Computed values

## AuSn5Ge (Cm)
r2SCAN results
crystallographic density Dx: 7.43 g/cm³
energy relative to competing phases: 178 meV per atom
cohesive energy (E_coh): 3.23 eV/atom
density of states at the Fermi energy: 0.40 per eV per atom

## Mn2Be2Zn9As2Te10(1 0 1) slab (P-4m2)
r2SCAN+rVV10 results
surface energy γ: 0.58 J m-2

## TiZrZn2Te6 (Pm)
r2SCAN+rVV10 results
formation energy per atom: -0.68 eV/atom

## Zr2GaCa2N5 (P3m1)
r2SCAN results
volume per atom: 13.0 Å3/atom

## VAg2LiO4 (Pmn21)
DD-r2SCANH with spin-orbit coupling results
lowest direct band-to-band transition energy minus band gap in DD-r2SCANH: 0.07 eV

## Fe2AgNaS4 (Pc)
r2SCAN results
net magnetic moment μ: 0.00 μB per atom

## CoCrErSi2(3 1 1) slab (Cmme)
r2SCAN results
electron work function: 4.03 eV

## Al2Be3B3P3O18 (P-62c)
HSE06 results
volume per atom: 10.1 Å3/atom

## MoLu2O5 (Pnma)
r2SCAN results
volume per atom: 13.0 Å3/atom

## In3O4 (C2/c)
r2SCAN results
crystallographic density Dx: 7.04 g/cm³
energy relative to competing phases: 46 meV per atom
cohesive energy (E_coh): 4.37 eV/atom

## BeZnGe2Sb4 (I-42m)
r2SCAN results
crystallographic density Dx: 5.47 g/cm³
energy relative to competing phases: 26 meV per atom
cohesive energy (E_coh): 2.92 eV/atom
density of states at the Fermi energy: 0.05 per eV per atom

## CoAg2Ge2Te5 (Pca21)
r2SCAN+rVV10 results
volume per atom: 24.6 Å3/atom

## NiPdF4 (P21/c)
r2SCAN results
maximum local magnetic moment: 1.69 μ_B
saturation magnetization: 0.00 T
lowest energy among non-FM spin configurations, referenced to FM: -55 meV per magnetic atom

## PbMn2As2 (I4/mmm)
r2SCAN results
net magnetic moment μ: 0.00 μB per atom

## Cr6Ga3CN2 (P6322)
r2SCAN results
crystallographic density Dx: 6.66 g/cm³
energy relative to competing phases: 24 meV per atom
cohesive energy (E_coh): 4.23 eV/atom
density of states at the Fermi energy: 0.53 per eV per atom

## TaAu2F3 (P21/m), non-spin-polarized
r2SCAN results
volume per atom: 17.1 Å3/atom

## HfGdLiO4 (P21/m)
r2SCAN results
formation energy per atom: -3.41 eV/atom

## HgLiNaO2(1 0 1) slab (Cccm)
r2SCAN results
surface energy γ: 0.29 J m-2

## CuAgY2O4 (I4/mmm)
r2SCAN results
formation energy per atom: -2.25 eV/atom

## ZrScMgN3 (P3m1)
r2SCAN results
formation energy per atom: -1.77 eV/atom

## rhombohedral bismuth selenide (R-3m)
r2SCAN+D4 results
volume per atom: 29.4 Å3/atom
observed: volume = 28.38 Å³/atom (diffraction)

## MoSbO5 (Pc)
r2SCAN+rVV10 results
net magnetic moment μ: 0.00 μB per atom

## 2H-barium manganite (P63/mmc)
r2SCAN+U results
crystallographic density Dx: 5.83 g/cm³
energy relative to competing phases: -25 meV per atom
observed: BaMnO3 (β, hexagonal, P63/mmc): density = 6.11 g/cm³ (X-ray density)

## MnHfGe(2 1 0) slab (Pnma)
r2SCAN results
electron work function: 4.38 eV